At the hybrid DFT (HSE06) level, NaAgZnSiTe₄ (#82) shows a cell parameter a of 6.729 Å, a unit-cell parameter c of 11.19 Å, a density ρ of 4.816 g/cm3 and an average distance from each atom to its closest neighbor of 2.643 Å.
Measurements on unstrained MgCoGe (P4/nmm) find a = 3.896, c = 6.193 Å (X-ray diffraction). According to DFT (r2SCAN), the magnesium cobalt germanide MgCoGe (#129) ((001) in-plane biaxial strain of +0.75%) has a cell parameter a of 3.885 Å, a unit-cell parameter c of 6.077 Å, a density ρ of 5.643 g/cm3, an average distance from each atom to its closest neighbor of 2.494 Å, a minimum distance from Co to its nearest neighbors of 2.373 Å and a first-shell Co bond distance (max.) of 2.373 Å.